{"compound": "HfTi3Sn8", "space_group": "P422", "method": "DFT (r2SCAN)", "volume [Å³ per atom]": 23.8}
{"compound": "B19 WIr", "system": "+1.6% biaxial strain in the (001) plane", "method": "DFT (LDA)", "volume [Å³ per atom]": 14.9, "expt.": "unstrained WIr (Pmma): volume 14.78 Å³/atom (diffraction)"}
{"compound": "MgTiCu2Ga2", "space_group": "#164", "method": "hybrid DFT (HSE06)", "remark": "doubtful: it includes the strain energy of another functional's geometry", "formation energy [eV per atom]": -0.31}
{"compound": "CaMg2NAs", "space_group": "P4/mmm", "method": "mTASK", "onset of strong absorption (10 per μm) [eV]": 2.666, "reflectance at 589 nm [%]": 23.48, "refractive index at 589 nm": 2.861, "extinction coefficient at 589 nm": 0.216, "refractive index at 193 nm": 1.968, "extinction coefficient at 193 nm": 1.856}